First-principles data

According to LDA, Fe6InSi (R-3m) (no spin) has a cell volume per atom of 11.1 Å³/atom.

In experiments on C7H6N2 (P21), the volume is 9.55 Å³/atom (110 K, diffraction). At the rVV10 level, C₇H₆N₂ (P2₁) shows a cell volume per atom of 9.3 Å³/atom.

At the r²SCAN level, BaV4O6 (P4/mmm) shows a cell volume per atom of 10.9 Å³/atom.

According to HSE06+D3, kawazulite (Bi₂Te₂Se) (ε_[1-100] = +1.5%, uniaxial) has a cell volume per atom of 32.7 Å³/atom.

According to rev-vdW-DF2, HfTiSn2S8 (P3m1) has a cell volume per atom of 21.8 Å³/atom.

According to r²SCAN, ScGa₂AlN₄ (I-4) has a cell volume per atom of 11.9 Å³/atom.

At the WC level, CaRuFeP2 (I-4m2) shows a cell volume per atom of 15.0 Å³/atom.

At the SevenNet-0 (machine-learned potential) level, La₄Ni₈AgPtSb₆ (I-42m) shows a cell volume per atom of 19.8 Å³/atom.

Experiment gives C6H6 (P21/c) at ambient pressure a volume of 8.31 Å³/atom (120 K, diffraction). At the rVV10 level, monoclinic benzene (C₆H₆) (P2₁/c) (external pressure of 3 GPa) shows a cell volume per atom of 7.8 Å³/atom.

According to SevenNet-0+D3(BJ) (machine-learned potential), SrCdH4F8 (F222) has a cell volume per atom of 11.5 Å³/atom.

According to optPBE-vdW, Ba₂TiPbO₆ (P4/mmm) has a cell volume per atom of 14.8 Å³/atom.

According to PET-OMat-S (machine-learned potential), Pb4P5N3 (R3) has a cell volume per atom of 22.4 Å³/atom.

At the HSE level, Ta5Al (C2/m) (at 9 GPa) shows a cell volume per atom of 17.1 Å³/atom.

At the LDA level, CoNiCu (P3m1) (external pressure of 4 GPa) shows a cell volume per atom of 10.2 Å³/atom.

At the PET-OMAD-S (machine-learned potential) level, Zr₂TaNbGe₂ (Immm) (ε_biax = +1.2% in the (001) plane) shows a cell volume per atom of 18.5 Å³/atom.

At the GGA-PBEsol level, YRhZn₄ (F-43m) shows a cell volume per atom of 15.1 Å³/atom.

At the SevenNet-0 (machine-learned potential) level, Y3Co7Pt2 (R-3m) shows a cell volume per atom of 15.1 Å³/atom.

According to r2SCAN+rVV10, Ge₂Ga₂S₅ (P-3m1) has a cell volume per atom of 19.0 Å³/atom.

In experiments on CBr2Se4 (Pna21), the volume is 26.82 Å³/atom (diffraction). According to HSE06+D3, CBr₂Se₄ (Pna2₁) has a cell volume per atom of 28.8 Å³/atom.

At the BEEF-vdW level, Rb2SiSb2 (Ibam) shows a cell volume per atom of 41.3 Å³/atom.

At the MACE-MPA-0 (machine-learned potential) level, CdGa₄Sb₄S (R3m) (ε_[11-20] = +2.4%, uniaxial) shows a cell volume per atom of 29.5 Å³/atom.

Experimentally, unstrained ZrNi2Si2 (I4/mmm) has a volume of 13.61 Å³/atom (diffraction). According to r²SCAN, ZrNi₂Si₂ (I4/mmm) (ε_biax = +1% in the (100) plane) has a cell volume per atom of 13.7 Å³/atom.

According to GGA-PBEsol, LiAlS₂ (I-42d) has a cell volume per atom of 19.8 Å³/atom.

According to r²SCAN, Sr2Si3 (Cmcm) (-1.2% biaxial strain in the (001) plane) has a cell volume per atom of 24.3 Å³/atom.

Measurements on C4H6N6O3 (C2/c) at ambient pressure find a volume of 9.76 Å³/atom (100 K, diffraction). According to r2SCAN+D3(BJ), C₄H₆N₆O₃ (C2/c) (external pressure of 2 GPa) has a cell volume per atom of 8.5 Å³/atom.

According to r²SCAN, Hf4CB (I41md) has a cell volume per atom of 17.1 Å³/atom.

At the r2SCAN+D3(BJ) level, InAsS (C2/m) shows a cell volume per atom of 26.4 Å³/atom.

According to HSE12s, KHgH₃ (Pm-3m) has a cell volume per atom of 13.7 Å³/atom.

In the lab, unstrained Zn2GeO4 (R-3) shows a volume of 13.41 Å³/atom (diffraction). According to PET-OMAD-S+D3(BJ) (machine-learned potential), rhombohedral Zn₂GeO₄ (ε_[0001] = -2%, uniaxial) has a cell volume per atom of 13.0 Å³/atom.

According to PET-OMAD-S (machine-learned potential), Cd₆SSe₂Te₃ (Pm) has a cell volume per atom of 30.4 Å³/atom.

Experiment gives unstrained GeSe (Pnma) a volume of 22.91 Å³/atom (diffraction). At the rev-vdW-DF2 level, α-GeSe (Pnma) (ε_biax = -1.5% in the (001) plane) shows a cell volume per atom of 23.4 Å³/atom.

According to GGA-PBEsol, Zr₃Mn₂Cu (Cmmm) has a cell volume per atom of 15.9 Å³/atom.